First-principles data

formula & space group & system & method & remark & result & measured \\
\hline
α-GeSe & No. 62 & free-standing 2D crystal, 4-layer stack & r2SCAN & - & ionization potential (IP) 4.7 eV & GeSe (orthorhombic (GeS-type, Pnma)): ionisation energy = 5.47 eV (photoemission) \\
alpha-ZrSi & Pnma & neutral Si vacancy, 32-atom cell, Zr-rich & PBEsol & - & formation energy 1.1 eV & - \\
Mn2SiGe & P21 & (100) surface, 9.1 Å film & PBEsol & - & nearest-neighbor distance averaged over all atoms 2.353 Å; film thickness (nucleus to nucleus) 7.878 Å; minimum distance between any two atoms 2.308 Å & - \\
MgCdSn2O6 & R3 & - & SevenNet-0 (machine-learned potential) & - & formation energy per atom -1.8 eV per atom & - \\
C & Fmmm & sheet, 2 layers & LDA & - & E$_{vac}$ − E$_F$ 4.4 eV & C (graphene monolayer, P63/mmc): work function = 4.65 eV (monolayer, ultraviolet photoemission spectroscopy) \\
NbAlN$_2$ & No. 164 & +2.4% biaxial strain in the (0001) plane, indexed on the ordered cell & PW91 & - & density of states N(E) averaged over approximately E$_F$ ± 0.4 eV 0.282 states/eV per atom & - \\
MoFeP & No. 62 & (100) face, thickness t = 8.8 Å & PBEsol & doubtful & density of states N(E) averaged over approximately E$_F$ ± 0.2 eV 1.077 states/eV per atom & - \\
GeSc$_2$SeTe$_3$ & No. 44 & (010) face, thickness t = 8.8 Å & HSE06 & - & calculated E$_{gap}$ 1.2 eV & - \\
Sb4Se3Te3 & P2/m & sheet, 1 layer & rev-vdW-DF2 & - & calculated E$_{gap}$ 0.3 eV & bulk Sb2Se1.5Te1.5 (alloy): optical gap = 0.09 eV (optical properties) \\
Ga$_3$AlIn$_2$N$_6$ & No. 157 & - & MACE-MPA-0 (machine-learned potential) & - & cell volume per atom 13 A^3/atom & - \\
Cd$_2$Cl$_3$Br & No. 156 & selenium incorporated on the bromine sublattice (SeBr), sublattice concentration 1/4 & r2SCANh+D4 & - & calculated largest spacing between adjacent energy levels near the Fermi level 2.697 eV; calculated HOMO-LUMO energy gap ΔE$_{HL}$ 0.000 eV & - \\
W$_2$MoGeSi$_5$ & No. 8 & neutral silicon-on-tungsten antisite defect (SiW) (next to 1 Ge and 9 Si), 27-atom supercell, elemental reference states & PBEsol & doubtful: it includes the strain energy of another functional's geometry & formation energy 4.2 eV & - \\
NaAgCl2 & P3m1 & Cd substituting for Na (site 2 of 3), 11.1% Cd & r2SCAN & doubtful & net μ$_{spin}$ per cell 1 Bohr magnetons & - \\
Hf2ZrSi3O12 & P1 & - & revPBE & - & electron effective mass 1.81 m0 & - \\
CdMg$_3$Se$_2$Te$_2$ & No. 35 & - & PBE & - & cell volume per atom 31 A^3/atom & - \\
SnF$_4$ & No. 139 & free-standing 2D crystal, 2-layer stack & PBE+D3(BJ) & - & ionization potential (IP) 10.6 eV & - \\
ZrNbN$_2$ & No. 51 & - & revTPSS & - & density of states N(E) averaged over approximately E$_F$ ± 0.4 eV 0.395 states/eV per atom & - \\
BaCa$_2$NBi & No. 123 & - & PBE+D4 & - & cell volume per atom 28 A^3/atom & - \\
GaAlN$_2$ & No. 166 & neutral interstitial nitrogen (N$_{\mathrm{i}}$), 32-atom supercell, elemental reference states & SevenNet-l3i5 (machine-learned potential) & - & formation energy 2.3 eV & - \\
Na$_2$CdSnS$_4$ & No. 121 & - & PET-OMat-S (machine-learned potential) & - & cell volume per atom 23 A^3/atom & - \\
Zn$_2$SnSiO$_6$ & No. 146 & copper incorporated on the zinc sublattice (CuZn) (6-fold site), sublattice concentration 1/8 & SevenNet-0 (machine-learned potential) & - & energy of substitution 2.3 eV & - \\
Al$_5$P$_3$Sb$_2$ & No. 119 & - & r2SCAN & doubtful: it includes the strain energy of another functional's geometry & formation energy per atom -0.5 eV per atom & - \\
Cd$_2$AsP$_3$ & No. 5 & neutral phosphorus-on-cadmium antisite defect (PCd), 24-atom supercell, elemental reference states & PBEsol & - & formation energy 2.1 eV & - \\
TiGaO$_3$ & No. 161 & - & MACE-MPA-0 (machine-learned potential) & - & formation energy per atom -2.4 eV per atom & - \\